{"formula": "K2CaC2O6", "sg": "R-3m", "case": "+4.5% uniaxial strain along [1-100]", "experiment": "unstrained K2CaC2O6 (buetschliite, R-3m): density = 2.61 g/cm³; unstrained K2CaC2O6 (R-3m): a = 5.387, c = 18.16 Å (diffraction)", "xc": "PBEsol", "lattice constant c [Å]": 17.70, "density [g/cm³]": 2.589, "mean distance to the nearest neighbour [Å]": 1.663, "shortest distance from O to its first shell of neighbours [Å]": 1.296, "longest distance from O to its first shell of neighbours [Å]": 1.299, "mean transverse strain [%]": -1.298}
{"formula": "ScAlN2", "sg": "P4/mmm", "case": "-2% uniaxial strain along [100]", "xc": "PBEsol", "lattice constant c [Å]": 4.337, "density [g/cm³]": 4.234, "mean distance to the nearest neighbour [Å]": 2.126, "shortest distance from Al to its first shell of neighbours [Å]": 2.126, "longest distance from Al to its first shell of neighbours [Å]": 2.168, "mean transverse strain [%]": 0.371}